vdW-DF3-opt2 predicts that zircon-type ScPO4 (space group I41/amd) has an energy of formation of -3.08 eV/atom.

r2SCAN predicts that Ni₄B₃ (space group No. 62) has a lattice constant a of 11.835 Å, a lattice constant b of 2.981 Å and a lattice constant c of 6.512 Å. In experiments on Ni4B3 (Pnma), a = 11.954, b = 2.982, c = 6.568 Å (diffraction, on the paper's own axes).

AM05 gives Cs2CuNbSe4 (space group Fddd) a lattice constant a of 5.739 Å, a lattice constant b of 14.816 Å and a lattice constant c of 25.854 Å. Experimentally, it has a = 5.804, b = 14.486, c = 25.418 Å (293 K, X-ray diffraction, on the paper's own axes).

optB86b-vdW gives C15 CaAl2 (space group Fd-3m) a lattice constant a of 7.960 Å. In the lab, CaAl2 (Fd-3m) shows a = 8.02 Å (C15 Laves).

PBE+D3 predicts that mullite-type BiMn₂O₅ has a spin moment of Mn of 2.97 μB.

r²SCAN0 predicts that cubic Laves phase LaPt₂ has a net moment of 0.00 μB/atom.

PBE+D3 gives empressite (AgTe) a volume of 24.7 Å³/atom. In the lab, it shows a volume of 25.74 Å³/atom (diffraction).

HSE06+D3 gives BaLa₂In₂S₇ (space group No. 55) a volume of 23.4 Å³/atom.

r²SCANh gives MnPS3 (space group C2/m) a computed least direct gap of 3.00 eV. As measured, MnPS3 (C2/m) has a band gap of 3.0 eV.

SCAN predicts that B2 TiOs has a lattice constant a of 3.066 Å. In experiments on it, a = 3.081 Å (B2).

PBE gives K₂EuSiSe₅ (space group No. 14) an energy of formation of -1.10 eV/atom.

vdW-DF3-opt2 predicts that Pt₂Al₃ (space group No. 164) has a volume of 16.1 Å³/atom.